VRh3 (space group Pm-3m), substitutional Sb impurity at the Rh site (Sb_{Rh}), 1/24 substitution; r²SCAN; lattice parameter along the a axis: 3.793 Å; average nearest-neighbor distance at the 12-coordinate dopant site: 2.756 Å; atomic volume change ΔΩ/Ω_0: 1.561 %
HfZr2TaN4 (space group P-6m2); HSEsol; N(E) within ~0.4 eV of E_F: 0.267 states/eV per atom
ordered MoGe0.5Si1.5(110) surface (space group P4mm), slab thickness = 9.1 Å; MACE-MPA-0 (machine-learned potential); surface formation energy: 1.85 J m⁻²
ordered CdS0.4Se0.6 (space group I-4m2), neutral missing Cd atom (V_{Cd}) (next to 4 Se), 30 atoms per supercell, pure elements as reference; vdW-DF-cx (remark: doubtful: it includes the strain energy of another functional's geometry); formation energy E_f: 3.37 eV
Ge6SiC (space group R3m); r²SCAN; mean atomic volume: 19.7 Å3/atom
MgLa2Co2(010) surface (space group Immm), slab thickness = 8.6 Å; GGA-PBEsol; electron work function: 3.42 eV
ordered Mg0.25Zn0.75S (space group P-43m), substitutional As impurity at the S site (As_{S}), 1/16 substitution; LDA+U; calculated largest eigenvalue gap in the neighborhood of the Fermi level: 1.681 eV; calculated E_gap (HOMO-LUMO): 0.050 eV [measured: Mg0.25Zn0.75S (alloy, P63mc): band gap = 3.95 eV (film, 300 K, optical transmission)]
ordered Cu2Si0.75Ge0.25 (space group I4mm); GGA-PBEsol; N(E) within ~0.4 eV of E_F: 0.323 states/eV per atom; ΔE_mix vs. P4/nmm Cu2Ge and P4/nmm Cu2Si: 3.733 meV atom⁻¹
BaMgS2(100) surface (space group Pnma), slab thickness = 7.1 Å; r²SCAN; calculated VBM–CBM gap: 1.96 eV
FrAlPo2 (space group C2/c), (100) surface, 11.2 Å film; GGA-PBEsol; ionization potential (IP): 4.25 eV
Zr6VSb2 (space group P31m), neutral missing Zr atom (Va_{Zr}) (11-fold site), 27 atoms per supercell, pure elements as reference; LDA (remark: doubtful: it includes the strain energy of another functional's geometry); formation energy E_f: 3.02 eV
Li4V4Os4SnPb3 (space group P-43m); r²SCAN; mean atomic volume: 15.3 Å3/atom
Ta2AuAl (space group P4/mmm); GGA-PBEsol; c13: 148.6 GPa; c33: 263.7 GPa; c44: 121.6 GPa; Poisson's ratio (Voigt–Reuss–Hill average): 0.320; polycrystalline longitudinal elastic wave velocity v_l: 4.484 km/s; polycrystalline shear wave velocity: 2.308 km/s
ordered HfTa0.5Nb0.5C2 (space group R-3m); HSE06; N(E) within ~0.4 eV of E_F: 0.244 states/eV per atom
Ca2ZnGa7 (space group P-4m2), neutral antisite Ga on the Ca sublattice (Ga_{Ca}), 30 atoms per supercell, pure elements as reference; r2SCAN+SOC (remark: doubtful: it includes the strain energy of another functional's geometry); formation energy E_f: 2.92 eV
Ba3LaTa2O9 (space group P-3m1); r²SCAN; N(E) within ~0.4 eV of E_F: 0.215 states/eV per atom
ordered YTa0.5Nb0.5N2O (space group Pm); HSE06; bulk elastic modulus: 182 GPa
Cd3Hg2S2Te3 (space group R3m), (11-20) surface, 8.8 Å film; HSE06; calculated lowest direct band-gap energy E_dir: 1.821 eV
Ag4ZnCdAl2Te8 (space group C2); rMS-RPBEl; N(E) within ~0.4 eV of E_F: 0.512 states/eV per atom
TaCu5 (space group P4/mmm), (101) surface, 10.5 Å film; r2SCAN+SOC; N(E) within ~0.2 eV of E_F: 0.443 states/eV per atom
ordered Ta0.25Nb0.75Ru (space group P4/mmm); GGA-PBEsol (remark: without LO-TO splitting); highest-frequency Γ mode without LO–TO splitting: 218 1/cm
TaS2 (space group R-3m), substitutional Sn impurity at the Ta site (Sn_{Ta}), 1/8 substitution; PET-OMat-S (machine-learned potential) (remark: doubtful: it includes the strain energy of another functional's geometry); substitution energy E_sub: 3.00 eV
β-MoSi2, substitutional Pt impurity at the Si site (Pt_{Si}), 1/18 substitution; WC (remark: doubtful: it includes the strain energy of another functional's geometry); substitution energy E_sub: 0.89 eV
VW2GeSi5(110) surface (space group I4mm), slab thickness = 9.0 Å; HSE06; N(E) within ~0.2 eV of E_F: 0.410 states/eV per atom